Simulation summary

Compound	Space group	Case	expt.	Functional	Volume [Å³/atom]
PtSr2Se	P4/mmm, no. 123	-	-	PET-MAD-S 1.6 (machine-learned potential)	29.7
Bi2Sn2Ca3Ba	Fmmm, no. 69	-	-	DFT-HSE06	31.8
CsS	P-6m2, no. 187	-	CsS (Immm): volume 43.97 Å³/atom (diffraction)	DFT (LDA)	34.6
HfMgN2	R-3m, no. 166	-	-	DFT-r2SCAN	11.1
Ca4AsP11	P1	-	-	MACE-MPA-0 (machine-learned potential)	22.7
VIr2Rh	P4/mmm	-1% biaxial strain in the (110) plane	-	DFT-PBEsol	13.3
Al7Pt	P2/m, no. 10	-	-	HSEsol+SOC	15.4
Al8PdTi2	P4/mmm, no. 123	-	-	WC	16.0
KCsH2Cl4	I422, no. 97	-	-	DFT (LDA)	24.3
LuK3Br6	R3, no. 146	-	-	SevenNet-l3i5 (machine-learned potential)	39.0
V2GaCrO8	C2/m, no. 12	-	-	DFT-HSE06	11.5
patrónite (VS4)	-	-	volume 20.99 Å³/atom (diffraction)	r²SCAN+D3(BJ)	20.6
Y2S2Te	Immm, no. 71	-	-	DFT (LDA)	28.1
Ca4TeSBr2	P2/m, no. 10	-	-	DFT-r2SCAN	27.3
ZnCd2SnO4	Imma, no. 74	-	-	DFT-HSE06	13.4
Ba2SiGeO6	P21, no. 4	-	-	rigid-ion Morse (force field)	17.1
CuAu-ordered AlGaAs2	P-4m2, no. 115	-2.25% biaxial strain in the (100) plane	-	GFN1-xTB (tight binding)	22.2
tetragonal scheelite VBiO4	-	-1.5% biaxial strain in the (110) plane	unstrained VBiO4 (Pbcn): volume 13.51 Å³/atom (diffraction)	r²SCAN+rVV10	12.4
AgPdZr4	Cmmm, no. 65	-	-	DFT-HSE06	20.7
D022 NbAl3	I4/mmm	-	-	DFT-HSE06	15.7
Ga2InBP4	R3m, no. 160	+0.5% biaxial strain in the (0001) plane	-	DFT-PBEsol	19.3
W2ZrTiSi2	I4mm, no. 107	-	-	DFT-HSE06	16.4
SiC	P-6m2, no. 187	-	SiC (24-layer polytype, R3m): volume 10.37 Å³/atom (diffraction)	PET-OMAD-S (machine-learned potential)	8.9
Hf2Ti3VN6	P-3m1	-	-	DFT-r2SCAN	10.1